Simulation summary

Crystal, Space group, Case, Functional, Remark, Result, experimental value
zinc-blende GaP, F-43m, "(110) surface, 11.6 Å film", HSE06@PBE, -, ionisation energy 5.75 eV, ionisation energy 6.01 eV ((110) face)
orthorhombic Y2Sc3N5, Immm, "(010) face, thickness t = 9.4 Å", MACE-MPA-0 (machine-learned potential), -, surface energy σ 1.15 J m-2, -
VSnSe4, P2/m, "sheet, 2 layers", PBE+D3(BJ), -, density of states within about 0.2 eV of the Fermi energy 0.480 states/eV per atom; spin polarisation near the Fermi level 54.15 %; largest on-site spin moment 0.969 μ_B, -
tetragonal Ag2CoSn, P4/nmm, -, optB88-vdW, -, density of states within about 0.2 eV of the Fermi energy 0.444 states/eV per atom, -
trigonal MnFe2Ni9, P-3m1, -, MACE-MPA-0 (machine-learned potential), -, mean atomic volume 11.2 Å³/atom, -
C40 NbSi2, P6422, "(0001) surface, 8.8 Å film", revPBE, doubtful: it includes the strain energy of another functional's geometry, surface energy σ 2.09 J m-2, -
hexagonal SrLa, P-6m2, -, PBE+D3(BJ), doubtful: it includes the strain energy of another functional's geometry, ΔE_f 0.16 eV per atom, -
SnPtS2Se2, P3m1, "N substituting for S (next to 3 Pt), 1 in 8", revTPSS, doubtful: it includes the strain energy of another functional's geometry, substitution energy 3.38 eV, -
monoclinic ZnAl6SiN8, Pm, "neutral native aluminum interstitial, 32-atom host supercell", PBE+D4, doubtful, total magnetic moment per cell 0.177 μ_B; largest on-site spin moment 0.104 μ_B, -
tetragonal PtCdInZn, P4mm, -, PET-MAD-S 1.6 (machine-learned potential), -, mean atomic volume 17.9 Å³/atom, -
orthorhombic TaVO5, Pmn2_1, -, DFT-PBEsol, -, unit-cell edge length a 3.736 Å; b 3.896 Å; lattice parameter c 12.41 Å; calculated density 5.735 g/cm3; average nearest-neighbour interatomic distance 1.793 Å; average distance from V to its 2 nearest neighbors 1.668 Å, -
Mo3Se2S4, P1, -, GLLB-SC, -, hole conductivity effective mass (directional harmonic mean) 0.784 mₑ, -
rhombohedral CoNiSi4, R-3m, -, rev-vdW-DF2, -, calculated bandgap 0.00 eV, -
SnSiO4, I-4, "(100) surface, 10.5 Å film", DFT-PBEsol, -, average nearest-neighbour interatomic distance 1.696 Å; film thickness measured between the outermost atomic centers 7.112 Å; smallest interatomic separation 1.611 Å, -
TaNbSb2, Imm2, "Se substituting for Sb (next to 4 Nb and 2 Ta), 25% Se", PW91, -, calculated energy gap between occupied and unoccupied states 0.000 eV, -
Hf2ZrSeS5, -, nanosheet, DFT-PBEsol, doubtful: the cell and its end members may not have kept one structure, enthalpy of mixing from the two-dimensional end members Hf3SeS5 and Zr3SeS5 of the same structure type 0.399 meV per atom, -